crystal	space group	case	observed	method	remark	result
rhombohedral Y₃Sc₃InN₇	R3m	-1.5% (0001) biaxial strain	-	PET-OMat-S (machine-learned potential)	-	strain energy Es 7.302 meV per atom; half-trace of the in-plane stress tensor (compression negative) -6.134 GPa
orthorhombic CrCS	Pmn2₁	[001] axis strained uniaxially by -0.5%	-	GGA-PBEsol	-	cell volume per atom 10.7 Å³/atom
orthorhombic LaTiNO₂	Pmma	-	-	r²SCAN	-	mh* (harmonic average over directions) 0.498 m0
tetragonal NaMgAs	P4/nmm	-2.25% (001) biaxial strain	-	WC	-	strain energy Es 5.809 meV per atom; half-trace of the in-plane stress tensor (compression negative) -1.876 GPa
rhombohedral In₂B₃N₄P	R3m	-	-	PBE+D3(BJ)	-	cell volume per atom 10.2 Å³/atom
orthorhombic Sr₃Bi₄	Fdd2	-	-	SevenNet-0 (machine-learned potential)	-	G_Hill 6.82 GPa; Young's modulus E in the Hill approximation 18.67 GPa; Voigt-Reuss-Hill Poisson ratio ν_VRH 0.369; longitudinal sound velocity vl (polycrystalline) 2.159 km s⁻¹; vt (polycrystal) 0.984 km s⁻¹; Debye temperature ΘD from the average sound velocity 99.11 K
orthorhombic Ti₃N₂O₃	Cmcm	pressure: 6 GPa	-	MACE-MPA-0 (machine-learned potential)	-	cell volume per atom 11.3 Å³/atom
monoclinic GeCSe₄	C2/m	pressure: 6 GPa	-	PET-OMat-S (machine-learned potential)	-	cell volume per atom 21.2 Å³/atom
monoclinic Au₃Ag₂Sn	C2/m	cell parameters taken from Au₃In₂Sn	-	GGA-PBEsol	doubtful	DOS within ~0.2 eV of EF 0.302 states/eV per atom
SnGe3	P-4m2	+2% biaxial strain in the (100) plane, other dimensions held	-	PET-OMAD-S (machine-learned potential)	without LO-TO splitting	highest Γ-point phonon frequency 245 cm-1
Sc2Nb2AuCu	Cm	-0.75% biaxial strain in the (001) plane	-	GGA-PBEsol	-	unit-cell edge length a 11.05 Å; lattice parameter b 2.986 Å; unit-cell parameter c 6.582 Å; crystallographic density Dx 8.418 g/cc; average nearest-neighbor distance ⟨dNN⟩ 2.707 Å; shortest Au–neighbor distance in the first coordination shell 2.787 Å
M'-yttrium orthotantalate	-	-	a = 5.109, c = 5.296 Å (powder, synchrotron X-ray diffraction, on the paper's own axes); YTaO4 (M' monoclinic, P2/c): density = 7.55 g/cm³ (lightly doped phosphor)	GGA-PBE	-	crystallographic density Dx 7.347 g/cc; average nearest-neighbor distance ⟨dNN⟩ 1.987 Å; unit-cell edge length a 5.145 Å; lattice parameter b 5.536 Å; unit-cell parameter c 5.333 Å; conventional unit-cell parameter β 96.45 degrees
hexagonal rubidium chloride	P6₃/mmc	-	-	GGA-PBE	-	lowest zone-centre optic mode frequency (negative when imaginary) 42.34 cm-1
rhombohedral Zr₃N	R3̄c	-1.5% (0001) biaxial strain	-	r²SCAN	-	calculated band gap 0.00 eV
4H-BaSrMn₂O₆	-	-	-	CHGNet 0.3.0 (machine-learned potential)	not the ground state	cell volume per atom 12.9 Å³/atom
rhombohedral zinc germanium dinitride	R3̄m	-	ZnGeN2 (Pna21): band gap = 3.2 eV (powder, diffuse reflectance at room temperature)	PBE0@PBE	-	calculated direct gap Eg,dir 2.720 eV
tetragonal TlYTe₂	I4/mcm	-	-	HSE06@PBE	-	calculated direct gap Eg,dir 1.768 eV
cubic zinc telluride	F4̄3m	-	highest zone-centre phonon = 177 cm⁻¹ (zinc blende, single crystal, 300 K, off-resonance Raman)	GGA-PBEsol	without LO-TO splitting	highest Γ-point phonon frequency 184 cm-1
Sb₂OTe₂	-	sheet	-	GGA-PBE	-	conduction band minimum below the vacuum level 3.72 eV
Ba₃SO₆	-	sheet	-	PBE0@PBE	-	calculated direct gap Eg,dir 5.154 eV
Ca2In	Pnma	+2% biaxial strain in the (001) plane, other dimensions held	-	GGA-PBEsol	-	average nearest-neighbor distance ⟨dNN⟩ 3.254 Å; shortest Ca–neighbor distance in the first coordination shell 3.200 Å; longest Ca bond length in the first coordination shell 4.006 Å
4H-carborundum	-	-	density = 3.2 g/cm³ (4H), a = 3.08 Å (4H, may contain about 1 at% Al, X-ray diffraction)	rev-vdW-DF2	-	crystallographic density Dx 3.182 g/cc; average nearest-neighbor distance ⟨dNN⟩ 1.892 Å; unit-cell edge length a 3.090 Å; unit-cell parameter c 10.12 Å; minimum distance from Si to any other atom 1.891 Å
CdI2-type hafnium(IV) sulfide	-	-	band gap = 2.01 eV (CdI2-type layered hexagonal, single crystal, 300 K, optical absorption)	LDA	-	calculated band gap 0.58 eV
AgCoAsCl	R3m	-	-	GGA-PBE	-	formation enthalpy -0.13 eV per atom
rhombohedral LaYCr₂O₆	R3	-	-	GGA-PBE	-	mh* (harmonic average over directions) 5.545 m0; largest single-site spin moment (m_max) 2.628 Bohr magnetons
W2O3S3	Cmm2	at 4 GPa	-	rev-vdW-DF2	-	DOS within ~0.2 eV of EF 0.143 states/eV per atom
HfSnO4	F-43m	-	-	GGA-PBE	-	crystallographic density Dx 3.331 g/cc; average nearest-neighbor distance ⟨dNN⟩ 1.937 Å; unit-cell edge length a 8.964 Å; average Sn-site bond length (4 nearest neighbors) 1.946 Å
Ga2Al3P3As2	Cm	-	-	GFN1-xTB (tight binding)	-	bulk elastic modulus 66 GPa
Sn2PI	Pmc21	-0.75% biaxial strain in the (100) plane	-	rev-vdW-DF2	-	electronic density of states at the Fermi level N(EF) 0.243 states/eV per atom; strain energy Es 0.355 meV per atom; half-trace of the in-plane stress tensor (compression negative) -0.242 GPa
tetragonal Al₃PAs₂	I4̄m2	[100] axis strained uniaxially by +0.75%	-	PBE+D3(BJ)	-	calculated direct gap Eg,dir 1.843 eV
Hf3SnO8	P-4m2	-	-	revPBE	doubtful: it includes the strain energy of another functional's geometry	formation enthalpy -2.76 eV per atom
rhombohedral YAlN₂	R3m	-	-	MS2	-	electron band mass 0.24 m0